Simulation summary

Crystal; Symmetry; Theory; Result; experimental value
monoclinic sodium nickel oxide; -; PBE+U; largest single-site spin moment (m_max) 1.056 μ_B; ordered moment = 1 μB (monoclinic Jahn-Teller distorted layered structure, powder, for Ni, neutron diffraction)
orthorhombic TiWAl2Ru2; Imm2; DFT-PBE; enthalpy of formation -0.2 eV/atom; -